DFT results

When tetragonal HgSi2S5 [P-4, #81] is calculated with DFT-PBE, the theoretical bandgap energy is 3.06 eV.
We ran HSE06+D3 on cubic perovskite AgNiF3 [Pm-3m] and found that its theoretical bandgap energy is 3.62 eV.
We ran r2SCANh on Ba4HfTi3O12 [Cm] and found that its theoretical bandgap energy is 3.80 eV.
When rock-salt barium sulphide [Fm-3m, #225] (start: HSE06) is calculated with GW (G0W0 from HSE06), the theoretical bandgap energy is 4.09 eV. Experimentally, BaS (Fm-3m) has an optical gap of 3.88 eV (at an unstated temperature).